Ga2InMg in P4/mmm, No. 123 | DFT (r2SCAN) | E_f -0.02 eV per atom
MgAu4Zn3 in P4/mmm | DFT (r2SCAN) | E_f -0.33 eV per atom
Ga9Rh2 in I4/m, No. 87 | DFT (r2SCAN) | E_f -0.25 eV per atom
SnCd3Cs2Se6 in C2/c, No. 15 | r2SCAN+rVV10 | E_f -0.93 eV per atom
CdPbTe2 in I-42d, No. 122 | DFT (r2SCAN) | E_f -0.39 eV per atom
AuCuDy in I4mm, No. 107 | DFT (PBEsol) | E_f -0.54 eV per atom
V4Nb2O9 in P-3c1, No. 165 | r2SCANh | E_f -2.78 eV per atom
SnCuY in P6_3mc, No. 186 | DFT (r2SCAN) | E_f -0.67 eV per atom
MgTe in P4_2/mnm, No. 136 | r2SCAN+rVV10 | E_f -0.99 eV per atom; vs measured: MgTe (wurtzite (B4), P63mc): formation enthalpy -208 kJ/mol (298 K)
Ag2BaSiO4 in I222, No. 23 | r2SCANh | E_f -2.04 eV per atom
TaMgN2 in I4_1/amd, No. 141 | DFT (r2SCAN) | E_f -1.29 eV per atom
W2Ta in P4/mmm, No. 123 | DFT (r2SCAN) | E_f -0.10 eV per atom
InY2Te4 in P-3m1, No. 164, spin polarisation off | vdW-DF3-opt2 | E_f -1.01 eV per atom
CrPdLiO4 in P2/m, No. 10 | r2SCAN+U | E_f -1.61 eV per atom
AlGa18InN20 in Pmm2, No. 25 | DFT (r2SCAN) | E_f -0.66 eV per atom
CuNiSi in P6_3/mmc, No. 194 | DFT (r2SCAN) | E_f -0.27 eV per atom
Mo2Ta in P-3m1, No. 164 | DFT (r2SCAN) | E_f -0.12 eV per atom
Al4Zn7Ag in P-3m1, No. 164 | DFT (r2SCAN) | E_f 0.01 eV per atom
Li3NiIr5Zn in Cm | DFT (PBEsol) | E_f -0.16 eV per atom
zinc-blende Ge0.5Si0.5 | r2SCAN+rVV10 | E_f 0.01 eV per atom
Mo2Ti2C3 in C2/m, No. 12 | DFT (r2SCAN) | E_f -0.62 eV per atom
GaSbO4 in P21/c | DFT (r2SCAN) | E_f -1.79 eV per atom
MgBa3GeN4 in Pnna, No. 52 | DFT (r2SCAN) | E_f -0.78 eV per atom
POF3 in P-3m1, No. 164 | r2SCAN+rVV10 | E_f -2.67 eV per atom
titanite-type CaSi2O5 | DFT (r2SCAN) | E_f -3.12 eV per atom; vs measured: CaSi2O5 (P-1): formation enthalpy -2483 kJ/mol (by high-temperature oxide melt calorimetry)
Cs4OAt2 in Pbam, No. 55 | r2SCAN+rVV10 | E_f -1.40 eV per atom
Ni2Fe in Cmmm, No. 65 | DFT (r2SCAN) | E_f -0.11 eV per atom
ordered Hf0.5Zr0.5O2 in P-1, No. 2 | DFT (r2SCAN) | E_f -3.77 eV per atom
ZnHf3N in Cmcm, No. 63 | DFT (r2SCAN) | E_f -0.98 eV per atom
SnZnCu2Se2S2 in Fmm2, No. 42 | DFT (r2SCAN) | E_f -0.52 eV per atom
In3AsSe in R3m | DFT (r2SCAN) | E_f -0.34 eV per atom
As2Se5 in Fdd2, No. 43 | r2SCAN+rVV10 | E_f -0.04 eV per atom